A S atom occupying an I lattice site in a sheet of cadmium diiodide (CdI₂) (in-plane strain ε_xx = ε_yy = +1%, 12.5% S) was studied in DFT-r2SCAN (remark: doubtful), where its valence band maximum below the vacuum level equals 6.53 eV. AlInSb₂ (#156) was studied in HSE06@PBE, where its calculated band gap equals 1.07 eV. Within rev-vdW-DF2, Bi₂CoSe₄ (#166) is found to have a net magnetization of 0.14 Bohr magnetons per atom. Within DFT-PBE, a Ga atom occupying a Sn lattice site (site 2 of 2) in tin(IV) oxide (SnO₂) (#65) (-2.4% biaxial strain in the (110) plane, 1/8 doping) is found to have an a of 6.669 Å, a unit cell dimension b of 6.870 Å, a c lattice constant of 3.165 Å, a ⟨d_NN⟩ (dopant site, 6-fold coordination) of 2.009 Å and a relative change in volume per atom of -0.335 %. In experiments on FeV (Pm-3m), the volume is 12.32 Å³/atom (diffraction). CsCl-type FeV was studied in MACE-MPA-0 (machine-learned potential), where its atomic volume equals 11.9 Å³/atom. Within SevenNet-0 (machine-learned potential), a N atom occupying an O lattice site (next to 2 Nb) in NbZrBa₂O₆ (#123) (1/24 substitution) is found to have an energy of substitution of 2.42 eV. WC-type zirconium monotelluride was studied in DFT-PBE, where its near-Fermi-level density of states (DOS, window half-width ≈ 0.4 eV) equals 0.286 states/eV per atom, its G_VRH equals 56.28 GPa, its polycrystalline Young's modulus (Hill) equals 141.0 GPa, its c11 equals 130.4 GPa, its c12 equals 57.50 GPa and its c13 equals 79.91 GPa. Ga₁₅ZnPt₈Li₈ (#216) was studied in DFT-PBE, where its near-Fermi-level density of states (DOS, window half-width ≈ 0.4 eV) equals 0.234 states/eV per atom. Within DFT (LDA), the (010) face of NiFeB₂ (#31) (t_film = 20.8 Å) (remark: doubtful) is found to have a near-Fermi-level density of states (DOS, window half-width ≈ 0.2 eV) of 0.574 states/eV per atom. Within DFT-PBEsol, the (10-10) face of Ti₃CN₂ (#164) (t_film = 10.4 Å) is found to have a mean nearest-neighbour (NN) spacing of 2.005 Å, a vertical distance between the film's topmost and bottommost nuclei of 9.140 Å and a min. internuclear distance of 1.885 Å. Within PW91, a neutral Si-on-C antisite defect (next to 4 Si) in WSiC₂ (#156) (periodic cell with 32 atoms) is found to have a near-Fermi-level density of states (DOS, window half-width ≈ 0.4 eV) of 0.315 states/eV per atom. When GaSe (phase not stated) is measured, the electron affinity is 3.35 eV. Within PBE+D3, an isolated sheet of beta-gallium monoselenide (#194) (1 monolayer) is found to have an electron affinity (EA) of 3.83 eV.